Calculated properties

Within LDA, Al5B2As7 in #160 is found to have a theoretical minimum direct band gap of 0.406 eV.
SrCaFeNbO6 in F-43m was studied in MACE-MPA-0 (machine-learned potential), where its volume per atom equals 12.9 A^3/atom.
Within PET-OMAD-S+D3(BJ) (machine-learned potential), La3Ti2N3O4 in #119 (under uniaxial strain of -0.5% in the [001] direction) is found to have a volume per atom of 12.8 A^3/atom.
Within PBEsol, TaW3 in #223 (ε_biax = -1% in the (110) plane) is found to have a density of electronic states g(E) within roughly 0.2 eV on either side of the Fermi level of 0.650 states/eV per atom, an E(ε) − E(0) of 4.363 meV atom⁻¹ and an average in-plane stress (tensile positive) of -4.260 GPa.
AuAg2Sn in P-6m2 was studied in r2SCAN, where its density of electronic states g(E) within roughly 0.2 eV on either side of the Fermi level equals 0.401 states/eV per atom and its average Fermi velocity equals 10.20 10⁵ m/s.
Within PBE, Pd4Pt2Si3 in #38 is found to have a density of electronic states g(E) within roughly 0.2 eV on either side of the Fermi level of 0.191 states/eV per atom.
3R β-In2Se3 was studied in PBE+D3, where its lowest optical phonon frequency at Γ (imaginary shown as negative) equals -66.43 cm^-1.
Within PBE, ZnAl2 in P-3m1 (-3% biaxial strain in the (0001) plane) (remark: doubtful: the k-mesh, or the interpolation on it, may be too coarse) is found to have a lowest optical phonon frequency at Γ (imaginary shown as negative) of 84.80 cm^-1.
CuNi in #187 (with the lattice vectors of PdNi) was studied in PBEsol, where its average Fermi velocity equals 2.702 10⁵ m/s, its maximum local spin moment equals 0.162 μB, its intraband plasma frequency ωp (isotropic average) equals 4.589 eV, its ab-plane unscreened plasma frequency equals 4.955 eV, its product of resistivity and electron mean free path, averaged over directions equals 8.584 10⁻¹⁶ Ω m² and its basal-plane ρλ equals 7.246 10⁻¹⁶ Ω m².
Within MACE-MPA-0 (machine-learned potential), WMo3N4 in P-6m2 (-4.5% uniaxial strain along [0001]) is found to have a volume per atom of 9.7 A^3/atom.
Within Stillinger-Weber (force field), Cd6Se3TeS2 in #3 (remark: without LO-TO splitting) is found to have an ω_max(Γ) of 317 cm^-1.
hexagonal-diamond Ge in P63/mmc was studied in PBE+D3(BJ), where its volume per atom equals 23.1 A^3/atom. In the lab, Ge (Fd-3m) shows a volume of 22.63 Å³/atom (298 K, diffraction).
LaAl2NbO7 in #63 was studied in optB88-vdW (remark: doubtful: it includes the strain energy of another functional's geometry), where its E_form equals -3.21 eV per atom.
Within PET-OMAD-S (machine-learned potential), Hg3Zn2CdS3Se3 in P31m is found to have a single-crystal elastic constant C44 of 15.27 GPa, a Poisson's ratio (Hill) of 0.359, a longitudinal acoustic velocity (polycrystalline average) of 3.534 km s⁻¹, a shear sound speed (polycrystalline) of 1.658 km s⁻¹ and a θD from elastic constants of 190.9 K.
Ga2NP in P3m1 (-1% biaxial strain in the (0001) plane) was studied in LDA, where its volume per atom equals 15.1 A^3/atom.
WTi3C4 in #166 (ε_biax = +0.8% in the (10-10) plane) was studied in GFN1-xTB (tight binding), where its volume per atom equals 9.7 A^3/atom.